First-principles data

Crystal & Space group & System & Method & Remark & Result & experiment \\
\hline
CoCu$_{5}$Al$_{4}$ & C2/m & neutral Co-on-Cu antisite defect (CoCu) (next to 5 Al, 2 Co and 4 Cu), supercell size: 30 atoms, reference: pure elements & r²SCAN & - & defect formation energy -0.2 eV & - \\
Mg$_{2}$ScPd$_{2}$ & P$\bar{3}$m1 & substitutional Ag on the Mg site (AgMg), 1 of 12 replaced & TM & - & DOS within ~0.4 eV of E$_{F}$ 0.537 states/eV per atom & - \\
TiSiO$_{4}$ & P6$_{3}$mc & (10$\bar{1}$0) surface, slab thickness = 4.8 Å & LDA & doubtful: it includes the strain energy of another functional's geometry & surface energy σ 1.4 J m-2 & - \\
Ag2ZnAsS4 & I-4 & - & HSE12s & - & DOS within ~0.4 eV of E$_{F}$ 0.296 states/eV per atom & - \\
Nb2Pt3S8Se2 & P-3m1 & - & GFN1-xTB (tight binding) & doubtful: it relaxed to a cell whose proportions differ from the given one's by over 8% & DOS within ~0.4 eV of E$_{F}$ 0.813 states/eV per atom & - \\
In$_{2}$GaAl$_{3}$N$_{6}$ & Pm & - & mBJ & - & computed largest eigenvalue gap in the neighborhood of the Fermi level 2.354 eV; computed highest occupied to lowest unoccupied eigenvalue gap 2.354 eV & - \\
Au$_{6}$In$_{2}$Sn & C2/m & - & vdW-DF3-opt1 & - & cell volume per atom 19 Å³/atom & - \\
Tl$_{2}$ZnF$_{4}$ & I4/mmm & (100) surface, slab thickness = 10.3 Å & EV93 & - & computed direct band gap 3.373 eV & - \\
perovskite LiEuH$_{3}$ & - & substitutional Na on the Li site (NaLi), 1 of 7 replaced & HSE06 & - & DOS within ~0.4 eV of E$_{F}$ 0.002 states/eV per atom; net magnetic moment of the simulation cell (spin only) 49 μB; maximum atom-resolved spin moment 6.883 μB & - \\
Ag$_{3}$AsSe$_{4}$ & Pmn2$_{1}$ & - & evGW0@r2SCAN & - & computed E$_{g}$ 0.8 eV & - \\
Ti$_{3}$MoAl$_{2}$ & P$\bar{3}$m1 & neutral Mo-on-Al antisite defect (MoAl), supercell size: 54 atoms, reference: pure elements & rev-vdW-DF2 & doubtful: it includes the strain energy of another functional's geometry & defect formation energy 0.3 eV & - \\
BaSbSe$_{2}$F & P2$_{1}$/c & substitutional Rb on the Ba site (RbBa), 1 of 8 replaced & SevenNet-0+D3(BJ) (machine-learned potential) & - & ΔE$_{sub}$ 3.0 eV & - \\
MoInO$_{4}$ & Cmmm & (010) surface, slab thickness = 10.2 Å & PBEsol & doubtful: the cell isn't fully relaxed & net spin moment 0.1 μ_B/atom & - \\
NaLi$_{2}$LaBi$_{2}$ & C2/m & substitutional K on the Na site (KNa), 1 of 4 replaced & HISS & - & computed largest eigenvalue gap in the neighborhood of the Fermi level 0.623 eV; computed highest occupied to lowest unoccupied eigenvalue gap 0.623 eV & - \\
Hf$_{2}$S & P6$_{3}$/mmc & (10$\bar{1}$1) surface, slab thickness = 8.4 Å & PBEsol & - & surface energy σ 2.0 J m-2 & - \\
Sr$_{9}$In$_{3}$O$_{2}$ & P$\bar{3}$m1 & - & HSE06 & - & DOS within ~0.4 eV of E$_{F}$ 0.696 states/eV per atom & - \\
G-phase Ti$_{6}$Co$_{7}$Al$_{16}$ & - & - & r²SCAN & - & DOS within ~0.4 eV of E$_{F}$ 0.718 states/eV per atom & - \\
BaAg$_{2}$Al$_{2}$ & I4/mmm & (100) surface, slab thickness = 6.7 Å & r²SCAN & - & DOS within ~0.2 eV of E$_{F}$ 0.380 states/eV per atom & - \\
Mn4GaC2As & P-6m2 & - & PBEsol & - & lowest zone-center optical phonon frequency (negative if imaginary) 95.20 cm⁻¹ & - \\
Ti$_{2}$Sn & Cmcm & - & r²SCAN & - & cell volume per atom 18 Å³/atom & Ti2Sn (P63/mmc): volume 17.81 Å³/atom (diffraction) \\
HfSi & Fm$\bar{3}$m & - & r²SCAN & - & cell volume per atom 19 Å³/atom & HfSi (Pnma): volume 16.97 Å³/atom (diffraction) \\
CoNiCuSi & F$\bar{4}$3m & substitutional Mn on the Co site (MnCo), 1 of 8 replaced & HISS & doubtful & net magnetic moment of the simulation cell (spin only) 15.54 μB; maximum atom-resolved spin moment 3.841 μB & - \\
NbNiSn & P6$_{3}$/mmc & substitutional In on the Sn site (InSn), 1 of 12 replaced & r2SCAN+SOC & - & DOS within ~0.4 eV of E$_{F}$ 0.773 states/eV per atom & - \\
W$_{3}$MoS$_{6}$Se$_{2}$ & P$\bar{6}$m2 & neutral W-on-Se antisite defect (WSe), 36-atom host supercell & rVV10 & doubtful: the moment doesn't fit the electron count, so bands are partly filled on this k-mesh & net magnetic moment of the simulation cell (spin only) 0.879 μB; maximum atom-resolved spin moment 0.466 μB & - \\
CsRbF$_{4}$ & Cmmm & - & r²SCAN & - & mass density 4.078 g cm⁻³; mean nearest-neighbour (NN) spacing 2.216 angstrom; average distance between Cs and its 2 nearest neighbours 2.629 angstrom; average distance between Rb and its 2 nearest neighbours 2.642 angstrom & - \\
Mg$_{2}$FeCo$_{3}$ & R$\bar{3}$m & substitutional Ga on the Co site (GaCo), 1 of 12 replaced & LDA & - & DOS within ~0.4 eV of E$_{F}$ 1.147 states/eV per atom; spin polarization ratio near the Fermi energy -33.42 %; maximum atom-resolved spin moment 2.060 μB & - \\
LaFI$_{2}$ & - & substitutional Y on the La site (YLa) in a sheet, 1 of 9 replaced & r²SCAN & - & electron affinity (EA) 3.7 eV & - \\
Sc3MnC3 & Cmcm & (001) surface, 7.0 Å film & PBEsol & - & computed E$_{g}$ 0.0 eV & - \\
Ag$_{3}$AsS$_{4}$ & Pmn2$_{1}$ & - & HISS & doubtful & computed largest eigenvalue gap in the neighborhood of the Fermi level 2.307 eV & - \\
In$_{3}$GaAlSb$_{5}$ & Imm2 & - & MACE-MPA-0+D3(BJ) (machine-learned potential) & - & Θ$_{D}$ (elastic) 201.0 K & - \\
Cs$_{3}$BP$_{2}$ & C2/c & (110) surface, slab thickness = 6.6 Å & PBEsol & - & surface energy σ 0.2 J m-2 & - \\
Pd$_{4}$AuSnAs$_{2}$ & Immm & - & r²SCAN & doubtful: it relaxed to a cell whose proportions differ from the given one's by over 8% & DOS within ~0.4 eV of E$_{F}$ 0.443 states/eV per atom; mixing energy relative to Au$_{5}$SnAs$_{2}$ and Pd$_{5}$SnAs$_{2}$ in the Immm structure 3.454 meV atom⁻¹ & - \\